Calculated properties

DFT (PBEsol) predicts that ScAlN2 in P3m1 (remark: doubtful) has a mean electron mass of 0.81 m_e.
SevenNet-0 (machine-learned potential) gives Sr3PbF8 in Pm-3m a longitudinal speed of sound in a polycrystal of 4.471 km/s, a transverse speed of sound in a polycrystal of 2.372 km/s and an elastic Debye temperature of 306.7 K.
EAM (force field) predicts that Fe2Pt3Pd3 in P-4m2 has a volume of 13.8 Å³/atom.
DFT (PBE) gives HfSe2 in P42/nmc a volume of 24.1 Å³/atom.
rSCAN predicts that Sc2CH2 in I-4m2 has a mean electron mass of 1.87 m_e.
MACE-MPA-0 (machine-learned potential) gives MgZnO2 in P3m1 (under +1.5% shear between [1-100] and [11-20]) a lowest optical phonon at the zone centre (negative if imaginary) of 127.6 cm⁻¹.
PBE+U gives LiCrW2O8 in C2/c a lattice constant a of 9.382 Å, a lattice constant b of 11.48 Å, a lattice constant c of 5.020 Å and a β of the conventional cell of 91.20 °.
PET-OMat-S (machine-learned potential) gives Mn2PtPd5 in P4/mmm (-0.8% equibiaxial strain in (110)) a volume of 14.9 Å³/atom.
GFN1-xTB (tight binding) gives hcp Cu a volume of 14.0 Å³/atom. In experiments on Cu (Fm-3m), the volume is 11.81 Å³/atom (diffraction).
DFT (r2SCAN) predicts that TaNb4N5 in Amm2 (+0.8% equibiaxial strain in (001)) has a longest distance from N to its first shell of neighbours of 2.252 Å and a strain normal to the (001) plane of -0.456 %.
DFT (PBEsol) gives ZnMnTe2 in Pmmm (+2.25% equibiaxial strain in (010)) a lattice constant a of 4.055 Å, a lattice constant b of 3.914 Å, a lattice constant c of 5.801 Å, a density of 6.774 g/cm³, a mean distance to the nearest neighbour of 2.818 Å and a shortest distance from Zn to its first shell of neighbours of 2.818 Å.
HSEsol predicts that VSnSe4 in P-3m1 has a largest spin moment on one atom of 1.339 μB.